DFT results

monoclinic IrIn2 (C2/m) by HSE06 -> volume 19.9 Å^3/atom
tetragonal HfS (I41md) by LDA -> volume 16.3 Å^3/atom
tetragonal Ti2IrSi2 (P4/mbm) by MS-B86bl -> volume 14.6 Å^3/atom
orthorhombic ordered Hg0.75Zn0.25Te (Amm2) by rev-vdW-DF2 -> volume 34.0 Å^3/atom
tetragonal Ba2IrO4 (I4/mmm), under uniaxial strain of -1% in the [110] direction by MACE-MPA-0 (machine-learned potential) -> volume 15.9 Å^3/atom
1T-TaSe2 (P-3m1) by HSE06+D3(BJ) -> volume 20.2 Å^3/atom; vs experiment: TaSe2 (P63/mmc): volume = 21.58 Å³/atom (diffraction)
rhombohedral MgRh2In (R-3m) by r²SCAN -> volume 15.6 Å^3/atom
hexagonal Al5C3N (P63mc), (0001) in-plane biaxial strain of +2% by r²SCAN -> volume 11.7 Å^3/atom; vs experiment: unstrained Al5C3N (P63mc): volume = 11.22 Å³/atom (diffraction)